formula; space group; system; functional; remark; result; experimental value
antifluorite Na2Se; Fm-3m; +2% uniaxial strain along [001], other dimensions held; PBE; -; εs 7.6; -
NaNbN2; R-3m; +3% biaxial strain in the (0001) plane; HSE06@PBE; -; calculated lowest direct bandgap 2.474 eV; -
HfZr₂TiO₈; C222, no. 21; uniaxial [100] strain of -3%, laterally clamped; rev-vdW-DF2; -; calculated band-gap energy 3.05 eV; -
Si₅C₃Ge₂; R3m, no. 160; +1% equibiaxial strain in (0001); PBE; -; mean atomic volume 14.1 Å3/atom; -
TiSiO₄ (titanium orthosilicate); P2, no. 3; -1.5% equibiaxial strain in (100); PBEsol; -; "a-axis lattice constant 5.816 Å; cell parameter along the b axis 5.252 Å; cell parameter along the c axis 9.101 Å; theoretical density 2.507 g/cc; ⟨dNN⟩ 1.676 Å; shortest O–neighbor distance in the first coordination shell 1.626 Å"; -
InAuSb₂; P3m1, no. 156; -; LDA; doubtful: it includes the strain energy of another functional's geometry; formation energy from the elements 0.10 eV/atom; -
W₃MnCo₄P₄; Pm, no. 6; -; MACE-MPA-0 (machine-learned potential); -; formation energy from the elements -0.51 eV/atom; -
Sc3AlN4; Cmmm; +1.6% biaxial strain in the (001) plane; r²SCAN; -; calculated band-gap energy 0.66 eV; -
NaHSO4; P21/c; +3.6% shear strain between [100] and [010]; PBE+D3(BJ); -; calculated band-gap energy 5.92 eV; -
Ba₄SrZr₅O₁₅; Cmmm, no. 65; -; r2SCAN+rVV10; doubtful; hole eff. mass (directional harmonic avg.) 1.285 m_e; -
CoAgAl₂; P4/mmm, no. 123; -1.2% equibiaxial strain in (001); r²SCAN; -; "electronic DOS in a window of about ±0.2 eV centered on the Fermi energy 0.240 states/eV per atom; average Fermi velocity 8.716 10⁵ m/s; spin polarisation of the electronic states near the Fermi level 27.23 %; largest atomic spin magnetic moment 0.699 μ_B"; -
ordered W₀.₅Mo₀.₅; Cmme, no. 67; 6 GPa; EAM (force field); without LO-TO splitting; ω_max(Γ) 280 1/cm; -
BaPbF₄; P4/nmm, no. 129; -; SevenNet-0+D3(BJ) (machine-learned potential); -; formation energy from the elements -3.09 eV/atom; -
ordered GaSe₀.₂₅S₀.₇₅; Pm, no. 6; -; PBEsol; -; formation energy from the elements -0.56 eV/atom; -
LuSc3O6; R3; -; PBEsol; -; conduction-band effective mass 1.83 m_e; -
AuCu I; -; -1% equibiaxial strain in (001); EAM (force field); doubtful: it relaxed to a cell whose proportions differ from the given one's by over 8%; mean atomic volume 14.4 Å3/atom; unstrained AuCu (P4/mmm): volume = 14.39 Å³/atom (diffraction)